DFT (r2SCAN) run on Na3Ag2Cu(CN)6 in C2/m finished: energy above competing phases = 212 meV/atom
DFT (r2SCAN) run on Fe2Co2Ir3Pd in R3m finished: magnetic moment = 1.8 μB/atom
DFT (r2SCAN) run on LiOsWO6 in P312 finished: largest atomic moment = 1.06 μB, magnetisation = 0.00 T, lead of parallel spins over the best other order = -201 meV per magnetic atom
DFT (r2SCAN) run on scheelite-type europium(II) molybdate finished: theoretical band gap = 0.0 eV
hybrid DFT (HSE06) run on AgZn2InS4 in Pmn21 finished: theoretical least direct gap = 2.27 eV, density = 4.49 g/cm³, energy above competing phases = 14 meV/atom
DFT (PBE) run on CeIr2Si in I41/amd finished: volume = 18 Å³/atom [experiment: volume = 18.33 Å³/atom (293 K, diffraction)]
hybrid DFT (HSE06) run on K2CuAuCl6 in C2/m finished: theoretical least direct gap = 0.61 eV
DFT (r2SCAN) run on NdMnIr3B in P6/mmm finished: formation energy = -0.7 eV/atom
DFT (r2SCAN) run on Ce2SbN in R-3m finished: largest atomic moment = 0.78 μB, magnetisation = 0.00 T, size of the spin polarisation at Fermi level = 0.0 %, lead of parallel spins over the best other order = -4 meV per magnetic atom
r²SCAN+rVV10 run on KNi2F5 in C2/m finished: formation energy = -2.4 eV/atom
DFT (PBE) run on TbIrSi3 in I4mm finished: volume = 17 Å³/atom
DFT (r2SCAN) run on LaCrSe2Cl in Cmcm finished: magnetic moment = 0.0 μB/atom
DFT (PBE) run on L12 Pt3Ga in Pm-3m finished: volume = 15 Å³/atom [experiment: Pt3Ga (P4/mbm): volume = 14.76 Å³/atom (diffraction)]
DFT (PBE) run on silver(I) metaphosphate (AgPO3) in I-4 finished: density = 2.43 g/cm³, cohesive energy = 4.58 eV/atom
r²SCAN+U run on MnAl2SiO6 in C2 finished: formation energy = -3.0 eV/atom
hybrid DFT (HSE06) run on Ba3PdPt5 in P-3m1 finished: theoretical band gap = 0.0 eV
DD-r²SCANH with spin-orbit coupling run on LiPbOCl in C2/m finished: theoretical band gap = 4.5 eV
DFT (r2SCAN) run on LaIr2GaSn in P4/nmm finished: formation energy = -0.8 eV/atom
DFT (r2SCAN) run on Li2Cr3RuO8 in R3m finished: theoretical least direct gap = 0.63 eV
DFT (r2SCAN) run on FeNbMoO7 in R3 finished: density = 3.03 g/cm³, cohesive energy = 5.88 eV/atom
DFT (PBE) run on Mg2NF in I41/amd finished: formation energy = -1.8 eV/atom
r²SCAN+rVV10 run on UO3 in Cmmm finished: bulk modulus = 89 GPa
DFT (r2SCAN) run on Mn6AgZnC2 in Fm-3m finished: density = 6.79 g/cm³, cohesive energy = 3.97 eV/atom, states at Fermi level = 0.303 per eV per atom
DFT (r2SCAN) run on Na2Cu2F7 in C2/c finished: magnetic moment = 0.0 μB/atom